Calculated properties

Formula & Symmetry & Case & expt. & Functional & Remark & Result \\
\hline
Bi3S3Sb & P21/m, #11 & - & - & HSE06 hybrid DFT & - & ρ_calc 6.370 g/cm3; mean nearest-neighbor separation 2.692 angstrom; cell length a 8.913 angstrom; lattice parameter b 4.134 angstrom; length of lattice vector c 11.97 angstrom; cell angle beta (conventional cell) 93.20 ° \\
O6Pb2RuTa & P4/mmm, #123 & (110)-plane biaxial strain: -2% & - & PBEsol+DMFT & - & largest persistent d-electron local moment in the paramagnet 0.540 μ_B; largest instantaneous d-electron local moment 1.353 μ_B; m*/m_band 1.808 \\
BaCu2S2 & I4/mmm, #139 & under uniaxial strain of +0.75% in the [110] direction & unstrained BaCu2S2 (Pnma): volume 19.67 Å³/atom (diffraction) & r2SCAN meta-GGA & - & volume 19 Å3/atom \\
AlCu2Rh2Ti3 & Pmm2, #25 & - & - & r2SCAN meta-GGA & doubtful: it includes the strain energy of another functional's geometry & ΔEf -0.4 eV/atom \\
Mo4SSe3Te4 & Cm & - & - & r2SCAN+rVV10 & - & d_min(S–first shell) 2.403 angstrom; d_max from S to its first coordination shell 2.433 angstrom \\
NbPt3 & Pm-3m, #221 & under uniaxial strain of -1.5% in the [001] direction & unstrained NbPt3 (P21/m): volume 15.35 Å³/atom (diffraction) & r2SCAN+SOC & - & volume 16 Å3/atom \\
Sb2SrTi & R-3m, #166 & - & - & r2SCAN meta-GGA & - & ΔEf -0.8 eV/atom \\
WCu3 & Immm & - & - & TM & - & density of electronic states g(E) within roughly 0.4 eV on either side of the Fermi level 0.599 states/eV per atom \\
Ga4HgP4Te & R3m, #160 & - & - & r2SCAN meta-GGA & doubtful: the gap is so narrow that the bands may be crossed or inverted & calculated Eg 0.0 eV \\
As3Ga2In2Sb & P3m1, #156 & - & - & DFT (PBEsol) & - & bulk modulus B0 57 GPa \\
AgMgS4Zn2 & Ama2, #40 & - & - & mBEEF & doubtful: it includes the strain energy of another functional's geometry & ΔEf -0.8 eV/atom \\
Si5Ge2Sn3 & Imm2 & - & - & PET-MAD-S 1.6 (machine-learned potential) & - & Debye temperature from elastic constants 333.9 K \\
Pt3Rh2 & R-3m, #166 & - & - & TM & - & density of electronic states g(E) within roughly 0.2 eV on either side of the Fermi level 1.642 states/eV per atom \\
C5H5Br5 & P21/c & at 8 GPa & - & PET-OMAD-S+D3(BJ) (machine-learned potential) & without LO-TO splitting & highest Γ-point phonon frequency 3066 cm^-1 \\
In3Mn2Ni & P4/mmm, #123 & - & - & DFT (PBEsol) & - & volume 16 Å3/atom \\
InAl7N2As6 & Pmm2 & - & - & r2SCAN meta-GGA & - & ΔEf -0.5 eV/atom \\